{"compound": "monoclinic WHoSr2O6", "space_group": "C2/m", "method": "r²SCAN+U", "remark": "4f moments left out", "net moment [μB/atom]": 0.00}
{"compound": "cubic trisodium phosphide (Na3P)", "space_group": "Fm-3m", "experimental value": "Na3P (P63/mmc): volume 23.32 Å³/atom (165 K, diffraction)", "method": "r²SCAN+rVV10", "volume [Å³/atom]": 20.5}
{"compound": "beta-platinum diiodide", "system": "treated as non-magnetic", "method": "r²SCAN+rVV10", "volume [Å³/atom]": 32.4}
{"compound": "tetragonal CuLaSb2", "space_group": "P4/nmm", "experimental value": "band gap 0 eV (a metal, no gap)", "method": "DFT (PBE)", "calculated band gap [eV]": 0.00}
{"compound": "monoclinic CoFeO4H2", "space_group": "Pm", "method": "r²SCAN+rVV10", "shear modulus [GPa]": 104, "Young's modulus [GPa]": 258}
{"compound": "LaRh3Si2", "space_group": "P6/mmm", "method": "DFT (PBEsol)", "net moment [μB/atom]": 0.00}
{"compound": "tetragonal CuRb2F5", "space_group": "P4/mmm", "method": "r2SCAN meta-GGA", "density [g/cm³]": 3.74, "energy above competing phases [meV/atom]": -29, "cohesive energy [eV/atom]": 3.67}
{"compound": "inverse perovskite AlSc3N", "method": "r2SCAN meta-GGA", "energy of formation [eV/atom]": -1.20}
{"compound": "cubic Laves phase Ni2Sc", "method": "r2SCAN meta-GGA", "net moment [μB/atom]": 0.00}
{"compound": "orthorhombic Be2LuEu2Si4", "space_group": "Amm2", "method": "r2SCAN meta-GGA", "shear modulus [GPa]": 71, "Young's modulus [GPa]": 164}
{"compound": "low kalsilite (AlKSiO4)", "experimental value": "density 2.61 g/cm³ (kalsilite, hexagonal, specific gravity of mineral)", "method": "DFT (PBE)", "density [g/cm³]": 2.51, "energy above competing phases [meV/atom]": -42, "cohesive energy [eV/atom]": 5.82}
{"compound": "tetragonal RhLaAs", "space_group": "I41md", "method": "r2SCAN meta-GGA", "net moment [μB/atom]": 0.00}
{"compound": "rhombohedral IrFe3Y2", "space_group": "R-3m", "method": "r2SCAN meta-GGA", "density [g/cm³]": 8.69, "energy above competing phases [meV/atom]": 49, "cohesive energy [eV/atom]": 5.23, "states at Fermi level [per eV per atom]": 0.40}
{"compound": "tetragonal EuSb2O4Cl", "space_group": "P4/mmm", "method": "the Hubbard-I limit (on PBEsol, with multiplets scaled to measurement)", "charge-transfer energy from the filled bands to the 4f shell [eV]": 2.87, "valence of the lanthanide in the Hubbard-I limit": 3}
{"compound": "rhombohedral BiLi2Cs", "space_group": "R-3m", "method": "r2SCAN meta-GGA", "energy of formation [eV/atom]": -0.62}
{"compound": "cubic CrCoRbF6", "space_group": "F-43m", "method": "r2SCAN meta-GGA", "net moment [μB/atom]": 0.00}
{"compound": "hexagonal CaCsSb", "space_group": "P63/mmc", "method": "HSE06 hybrid DFT", "calculated least direct gap [eV]": 1.04}
{"compound": "KEuTi2O6", "space_group": "P4/mmm", "method": "r2SCAN meta-GGA", "net moment [μB/atom]": 0.60}
{"compound": "orthorhombic GaCu2CsSe3", "space_group": "Ama2", "method": "HSE06 hybrid DFT", "calculated least direct gap [eV]": 0.68}
{"compound": "rhombohedral InLi4", "space_group": "R-3m", "method": "r2SCAN meta-GGA", "volume [Å³/atom]": 18.5}
{"compound": "LuCrO3", "space_group": "Pnma", "method": "r2SCAN meta-GGA", "density [g/cm³]": 8.62, "energy above competing phases [meV/atom]": -32, "cohesive energy [eV/atom]": 6.45}
{"compound": "rhombohedral YCeS2", "space_group": "R-3m", "method": "DFT (PBE)", "density [g/cm³]": 5.47, "energy above competing phases [meV/atom]": -7, "cohesive energy [eV/atom]": 5.73, "states at Fermi level [per eV per atom]": 1.29}
{"compound": "tetragonal Ga2Os3Ge3", "space_group": "P-4n2", "method": "r2SCAN meta-GGA", "energy of formation [eV/atom]": -0.10}
{"compound": "CoRuP", "space_group": "P-62m", "system": "double counting: fixed, kelvin: 600", "method": "PBEsol+DMFT at 600 K with a fixed double counting, paramagnetic", "paramagnet's gap by DMFT [eV]": 0.0, "mass enhancement by DMFT": 1.4, "electronic heat capacity coefficient γ by DMFT, per formula unit [mJ/(mol K²)]": 13.2, "paramagnet's largest lasting local moment along one axis by DMFT [μB]": 0.3, "largest instantaneous local moment along one axis by DMFT [μB]": 1.51}